Calculations on CdMg2S3 [I-4m2, #119] with PET-OMAD-S (machine-learned potential) (remark: without LO-TO splitting) yield a highest Γ-point phonon frequency of 363 cm^-1. With DFT (PBEsol), we obtain for MgCu4In [F-43m] a volume per atom of 14.0 Å³ per atom. With r²SCAN+D3(BJ), we obtain for HRhSe2 [Pmn21, #31] a volume per atom of 18.1 Å³ per atom. Calculations on LaAu2AgZn2 [P-3m1, #164] with PBEsol+D3 yield a formation energy from the elements of -0.51 eV atom⁻¹. With SCAN+rVV10, we obtain for laitakarite (Bi4Se3) [R-3m] (-4.5% uniaxial strain along [1-100]) a volume per atom of 29.8 Å³ per atom. In the lab, unstrained Bi4Se3 (R-3m) shows a volume of 30.08 Å³/atom (diffraction). With DFT (PBEsol), we obtain for Al2In2PAs3 [C2/m, #12] an electronic density of states near the Fermi level (within about 0.2 eV) of 0.422 states/eV per atom. With DFT (PBEsol), we obtain for delafossite silver aluminium oxide [R-3m, #166] (pressure: 6 GPa) a volume per atom of 10.6 Å³ per atom. When AgAlO2 (P63/mmc) at ambient pressure is measured, the volume is 11.09 Å³/atom (diffraction). With DFT (r2SCAN), we obtain for rock-salt zinc monoxide (uniaxial [001] strain of -0.75%) a volume per atom of 9.8 Å³ per atom. Measurements on unstrained ZnO (P63mc) find a volume of 11.80 Å³/atom (diffraction). Calculations on NiCu2Al [I4/mmm, #139] with MACE-MPA-0 (machine-learned potential) yield a lowest ω_opt(Γ) (< 0 if imaginary) of 147.7 cm^-1. With DFT (r2SCAN), we obtain for CuGaBr4 [C2, #5] a volume per atom of 29.8 Å³ per atom. Calculations on Hf2ZrTa3Cr6 [Cmmm, #65] with optB88-vdW yield a magnetic moment of 0.52 μ_B/atom. Calculations on CdHgZn2TeSe3 [Cm] with PBE0 yield a volume per atom of 27.4 Å³ per atom. Calculations on RbK2LaBr6 [R3, #146] with DFT (PBEsol) yield a volume per atom of 40.5 Å³ per atom. Calculations on LaCuAlGa2 [Fmm2] with optB88-vdW yield a calculated bandgap of 0.00 eV. Calculations on ScSnTe [P4/nmm, #129] (biaxial ε∥ = -0.5%, (001) plane) with DFT (r2SCAN) yield a volume per atom of 25.1 Å³ per atom. With SCAN+rVV10, we obtain for TiPtSi [F-43m, #216] (pressure: 4 GPa) a volume per atom of 16.1 Å³ per atom. With MACE-MPA-0 (machine-learned potential), we obtain for Ti2RuAl [Immm, #71] a lowest ω_opt(Γ) (< 0 if imaginary) of 160.7 cm^-1. With OFR2, we obtain for BaMgAl3 [F222, #22] a volume per atom of 24.6 Å³ per atom. Calculations on PdCuAl2 [P4/mmm, #123] with DFT (PBEsol) (remark: without LO-TO splitting) yield a highest Γ-point phonon frequency of 314 cm^-1. With DFT (PBEsol), we obtain for Mg3HgSe2Te2 [R3m, #160] a bulk modulus B0 of 42 GPa. With PET-OMat-S (machine-learned potential), we obtain for Ni4AlGe3 [Im-3m] (remark: without LO-TO splitting) a highest Γ-point phonon frequency of 276 cm^-1. Calculations on AgNi4Sn [F-43m, #216] with MACE-MPA-0 (machine-learned potential) yield a formation energy from the elements of 0.03 eV atom⁻¹. Calculations on CdHg3Zn2S6 [P3m1] with DFT (r2SCAN) yield a CBM effective mass of 0.09 m0. Calculations on La2Co4SiGe3 [Amm2, #38] with DFT (r2SCAN) yield an electronic density of states near the Fermi level (within about 0.4 eV) of 0.740 states/eV per atom, a highest Gamma-point phonon wavenumber of the calculated cell of 375.7 cm^-1 and an excess enthalpy over a mechanical mixture of I4/mmm LaCo2Ge2 and I4/mmm LaCo2Si2 of -1.504 meV/atom. With DFT (r2SCAN), we obtain for HfAu2Mg [P4/mmm, #123] a ρ0λ within the basal plane of 8.689 10⁻¹⁶ Ω m² and a ρ0 × λ (∥ c) of 11.96 10⁻¹⁶ Ω m². Calculations on Co3CuAl2 [P4mm, #99] with DFT (PBEsol) yield a length of lattice vector a of 2.793 Å, a unit-cell parameter c of 8.744 Å, a density of 7.166 g/cc, a mean nearest-neighbor separation of 2.425 Å and a Cu–neighbour distance averaged over the 14 closest atoms of 2.635 Å. With SevenNet-0 (machine-learned potential), we obtain for RbYIn2Br6 [R3, #146] a bulk modulus B0 of 12 GPa. With DFT (r2SCAN), we obtain for CdHgS2 [P-4m2, #115] a lowest ω_opt(Γ) (< 0 if imaginary) of 21.01 cm^-1. Calculations on niobium(II) oxide (NbO) [Pm-3m, #221] (uniaxial [111] strain of +1%) with PBEsol+DMFT yield a largest lasting magnetic moment of any d shell in the paramagnetic regime of 0.080 μ_B, a largest equal-time local magnetic moment of any d shell of 1.583 μ_B and a mass enhancement m*/m of 1.132. With HSEsol, we obtain for MgAg2SnS4 [I-42m, #121] a calculated lowest direct bandgap of 1.549 eV. With GFN1-xTB (tight binding), we obtain for rock-salt indium mononitride (uniaxial [110] strain of -3%) a lowest ω_opt(Γ) (< 0 if imaginary) of 246.1 cm^-1. Calculations on Ca3PbS4 [P4/mmm, #123] (pressure: 4 GPa) with DFT-LDA (remark: doubtful) yield a mean electronic dielectric constant ε∞ of 8.460 and a direction-averaged n(0) of 2.909.